## beta-N$_4$Si$_3$, -0.75% uniaxial strain along [0001]
DFT (PBEsol) results
V/N: 10.4 Å³/atom
lab value: unstrained N4Si3 (P63/m): volume = 10.39 Å³/atom (150 K, diffraction)